C4N6 (Cmce): theory against experiment

### Volume
| source | value | notes |
|---|---|---|
| r²SCAN | 14.71 Å³/atom | calculated |
| r2SCAN+rVV10 | 13.32 Å³/atom | calculated |
| vdW-DF3-opt1 | 12.96 Å³/atom | calculated |
| HSE06+D3(BJ) | 14.29 Å³/atom | calculated |
| r2SCAN+D3(BJ) | 13.6 Å³/atom | calculated |
| rVV10 | 13.45 Å³/atom | calculated |
| expt. | 14.21 Å³/atom | 150 K, diffraction |